Computed values

PET-MAD-S 1.6 (machine-learned potential) run on rhombohedral thallium bismuth ditelluride (TlBiTe2) (space group R3m, #160) finished: average volume per atom = 36.1 Å³/atom
r2SCAN run on ScZn2SbO6 (space group R3) finished: average volume per atom = 11.1 Å³/atom
PBEsol run on orthorhombic MgZrZnSn (space group Pmmm, #47) finished: average volume per atom = 19.1 Å³/atom
r2SCAN+D3(BJ) run on trigonal Re3SnS6Se2 (space group P3m1, #156) finished: average volume per atom = 19.9 Å³/atom
PET-MAD-S 1.6+D3(BJ) (machine-learned potential) run on hexagonal LaFBr2 (space group P63/mmc, #194), +0.75% uniaxial deformation along [11-20] finished: average volume per atom = 26.7 Å³/atom
r2SCAN run on trigonal zinc monoselenide (ZnSe) (space group P3m1, #156) finished: average volume per atom = 22.7 Å³/atom [measured: ZnSe (F-43m): volume 22.76 Å³/atom (diffraction)]
EAM (force field) run on orthorhombic PdAl (space group Pmmn, #59) (remark: doubtful: it relaxed to a cell whose proportions differ from the given one's by over 8%) finished: average volume per atom = 15.7 Å³/atom
PET-OMat-S+D3(BJ) (machine-learned potential) run on Hg4SSeTe2 (space group I-42m), -1.2% uniaxial strain along [110] finished: average volume per atom = 31.2 Å³/atom
PBEsol run on monoclinic CuSn (space group P21/m, #11) finished: average volume per atom = 17.8 Å³/atom [measured: CuSn (P63/mmc): volume 19.33 Å³/atom (diffraction)]
PBEsol run on tetragonal Rb2MnCl5Br (space group I4mm, #107) finished: average volume per atom = 26.9 Å³/atom
PET-OMat-S (machine-learned potential) run on chalcopyrite zinc tin diphosphide, +1.5% uniaxial deformation along [110] finished: average volume per atom = 23.4 Å³/atom
LDA run on tetragonal Zr2TiNi (space group P4/mmm, #123) finished: average volume per atom = 17.0 Å³/atom